In the lab, Bi4Si3O12 (I-43d) shows an optical gap of 4.35 eV (single crystal, transmission cut-off wavelength). According to G0W0 with spin-orbit coupling, Bi4Si3O12 (space group I-43d) has a calculated energy band gap of 5.53 eV.
According to DFT-PBEsol, Ni6InTe2 (space group I4mm) has a formation energy from the elements of -0.15 eV per atom.
According to DFT-r2SCAN, WMoSi4 (space group P4/mmm) has a formation energy from the elements of -0.39 eV per atom.
According to r2SCAN+U, a neutral O vacancy in Sr2LaFe2O7 (space group I4/mmm) has a change in total cell magnetization due to one vacancy of 2 μ_B.